Calculated properties

When GeLiRhZr (F-43m) is calculated with revPBE0, the theoretical bandgap is 2.8 eV.

We ran hybrid DFT (HSE06) on SiSn (Cm) (remark: doubtful) and found that its theoretical bandgap is 0.3 eV.

We ran M06-SX on PbTa2 (I4/mmm) (-1.2% (110) biaxial strain) and found that its theoretical bandgap is 0.0 eV.

We ran DFT-PBEsol on CdCl3Cs (P6_3/mmc) and found that its theoretical bandgap is 3.7 eV. As measured, CdCl3Cs (hexagonal perovskite, P63/mmc) has an optical gap of 5.13 eV (nanostructure, diffuse reflectance UV-vis).

When CuInS4Si (I-4) is calculated with DD-RSH-CAM, the theoretical bandgap is 3.3 eV.

We ran DFT-PBEsol on I6IrLiRb2 (P-3m1) and found that its theoretical bandgap is 1.4 eV.

When AsInSeZn (R3m) is calculated with optB86b-vdW (remark: doubtful: the gap is so narrow that the bands may be crossed or inverted), the theoretical bandgap is 0.1 eV.

We ran DFT (LDA) on NiAs-type BeSe and found that its theoretical bandgap is 0.5 eV. Measurements on BeSe (F-43m) find a band gap of 4.2 eV.